First-principles data

We ran PBE+D3(BJ) on B3 AlP and found that its volume is 20.3 A^3/atom.
When PdFe in Pm-3m is calculated with EAM (force field) (remark: not the ground state), the volume is 13.1 A^3/atom.
When ordered Mg0.5Zn0.5F2 in I41/amd is calculated with PET-OMat-S+D3(BJ) (machine-learned potential), the volume is 10.5 A^3/atom.
When CaB6 in Pm-3m ([001] axis strained uniaxially by -1.5%) is calculated with AM05, the volume is 9.9 A^3/atom. In the lab, unstrained CaB6 (Pm-3m) shows a volume of 10.21 Å³/atom (diffraction).
When α-CaF2 is calculated with PET-MAD-S 1.6+D3(BJ) (machine-learned potential), the volume is 13.4 A^3/atom. In the lab, CaF2 (Fm-3m) shows a volume of 13.50 Å³/atom (100 K, diffraction).
When NbW4 in R-3m is calculated with PBEsol, the volume is 15.9 A^3/atom.
When CsKH4SO5 in Cm is calculated with PBE, the volume is 16.0 A^3/atom.
We ran GFN1-xTB (tight binding) on ordered InP0.2As0.8 in I-4 and found that its volume is 27.8 A^3/atom.
When SnCd4S4Se in R3m is calculated with LDA, the volume is 20.6 A^3/atom.
We ran PBEsol on TiWCr2C2 in P4mm ([110] axis strained uniaxially by -1.5%) and found that its volume is 10.6 A^3/atom.
We ran PET-OMat-S (machine-learned potential) on ordered Sn0.1Si0.4Ge0.5 in R3m (biaxially strained by -1.5% in the (10-10) plane) and found that its volume is 22.9 A^3/atom.
When TaNbO5 in Pmn21 ([001] axis strained uniaxially by +1.5%) is calculated with PBEsol, the volume is 13.9 A^3/atom.
When laffittite (AgHgAsS3) (biaxially strained by -1% in the (001) plane) is calculated with PBE, the volume is 23.4 A^3/atom. Experiment gives unstrained AgHgAsS3 (Cc) a volume of 21.86 Å³/atom (diffraction).
We ran PET-MAD-S 1.6 (machine-learned potential) on Ba2YInSe5 in Cmc21 and found that its volume is 30.4 A^3/atom. As measured, it has a volume of 29.37 Å³/atom (153 K, diffraction).
We ran PBEsol on ordered Sn0.2Si0.3Ge0.5 in Cm (biaxially strained by +2.4% in the (100) plane) and found that its volume is 24.8 A^3/atom.
When VNbC2 in Imma is calculated with PBEsol, the volume is 10.0 A^3/atom.
We ran PBE on Mn3AlB2 in P63/mmc and found that its volume is 10.6 A^3/atom.
When BaAl2 in Fd-3m is calculated with r2SCAN+SOC, the volume is 25.7 A^3/atom.
We ran r2SCAN on Al3O4 in Imma and found that its volume is 9.5 A^3/atom.
When SiO2 in P6222 (-1% uniaxial strain along [0001]) is calculated with rigid-ion Morse (force field), the volume is 13.8 A^3/atom. Experimentally, unstrained SiO2 (P6222) has a volume of 13.23 Å³/atom (diffraction).
We ran PBE on ordered W0.5Mo0.5O3 in P4mm (under 6 GPa) and found that its volume is 13.7 A^3/atom.
When Ag2Al3 in P-3m1 is calculated with EAM (force field), the volume is 19.3 A^3/atom.
When Cd3WS6 in Fm-3m is calculated with PBE, the volume is 24.0 A^3/atom.
We ran PET-MAD-S 1.6 (machine-learned potential) on AgAlW2O8 in P2/c and found that its volume is 11.5 A^3/atom.
We ran PBE on Mg2CuO3 in Immm and found that its volume is 9.6 A^3/atom.
We ran GFN1-xTB (tight binding) on Ga4Al2P5Sb in Cm (biaxially strained by -1.6% in the (010) plane) and found that its volume is 22.3 A^3/atom.
We ran GFN1-xTB (tight binding) on ordered In0.25Ga0.75As in Amm2 and found that its volume is 24.3 A^3/atom.
We ran PET-OMat-S (machine-learned potential) on delafossite InCuO2 in R-3m and found that its volume is 14.2 A^3/atom. In the lab, it shows a volume of 13.60 Å³/atom (diffraction).
We ran PBE+U on ScTaO4 in P-4m2 and found that its volume is 10.8 A^3/atom.
We ran PBEsol on ordered Zr0.125Ti0.875Si in Pmmm and found that its volume is 14.6 A^3/atom.
We ran PBE on Hf2ZrNbO8 in P-4m2 ([110] axis strained uniaxially by +1.5%) and found that its volume is 11.3 A^3/atom.
When Hf5ZrN6 in P2/m (+1% uniaxial strain along [010]) is calculated with PBEsol, the volume is 11.5 A^3/atom.